Simulation summary

Formula	Symmetry	Functional	V/N [A^3/atom]	observed
ilmenite-type zinc metasilicate	-	SevenNet-0 (machine-learned potential)	9	ZnSiO3 (C2/c): volume = 11.05 Å³/atom (diffraction)
iridium monosilicide	No. 198	CHGNet 0.3.0 (machine-learned potential)	14	IrSi (Pnma): volume = 13.99 Å³/atom (diffraction)